Computed values

At the PET-OMAD-S (machine-learned potential) level, KAg3Se2 [No. 12] (+1.5% biaxial strain in the (010) plane) shows a volume of 23.5 Å³/atom. In the lab, unstrained KAg3Se2 (C2/m) shows a volume of 23.98 Å³/atom (diffraction). At the r2SCAN level, TaTi4C5 [No. 166] (+3% uniaxial strain along [0001]) shows a lattice constant a of 3.072 Å, a lattice constant c of 38.85 Å, a density of 6.785 g/cm³, a mean distance to the nearest neighbour of 2.189 Å, a shortest distance from Ti to its first shell of neighbours of 2.173 Å and a longest distance from Ti to its first shell of neighbours of 2.212 Å. According to GW (G0W0@PBEsol), ilmenite-type MgSnO3 [R-3] has a calculated band gap of 4.58 eV. Experimentally, MgSnO3 (phase not stated) has an optical gap of 3.38 eV (film, direct allowed, spray-deposited from 1:1 Mg:Sn solution, annealed at 500 C, Tauc plot). At the r2SCAN level, cubic perovskite CaZrO3 (at 6 GPa) shows a lattice constant a of 4.067 Å, a density of 4.427 g/cm³, a mean distance to the nearest neighbour of 2.202 Å, a shortest distance from Zr to its first shell of neighbours of 2.033 Å, a longest distance from Zr to its first shell of neighbours of 2.033 Å and a change in volume of -3.265 %. In the lab, CaZrO3 (Pm-3m) at ambient pressure shows a = 4.02 Å (diffraction). In the lab, CaZrO3 (perovskite type, Pnma) at ambient pressure shows a density of 4.621 g/cm³ (X-ray cell volume). According to PBE, Mg2TiSiO6 [No. 8] has a volume of 10.1 Å³/atom. At the CHGNet 0.3.0 (machine-learned potential) level, LaCrGe3 [No. 194] (-3% biaxial strain in the (0001) plane) shows a volume of 18.7 Å³/atom. In the lab, unstrained LaCrGe3 (P63/mmc) shows a volume of 19.20 Å³/atom (295 K, diffraction). At the PET-OMat-S+D3(BJ) (machine-learned potential) level, MgMnSe2 [No. 8] (+1.5% biaxial strain in the (001) plane) shows a volume of 25.5 Å³/atom. At the r2SCAN level, Cs4FeO3 [P-1] shows a magnetic moment of 0.50 μB/atom. At the LDA level, fluorite HfO2 shows a hole mass (harmonic mean over directions) of 0.713 m_e. At the PBEsol level, TiSnO4 [No. 30] (-0.8% uniaxial strain along [010]) shows an electron effective mass of 0.99 m_e. At the r2SCAN+rVV10 level, NbSnS3Se [No. 156] shows a density of states within about 0.2 eV of the Fermi level of 0.354 states/eV per atom. According to r2SCAN, Zr3Mo3C2N4 [No. 164] has a density of states within about 0.4 eV of the Fermi level of 0.451 states/eV per atom.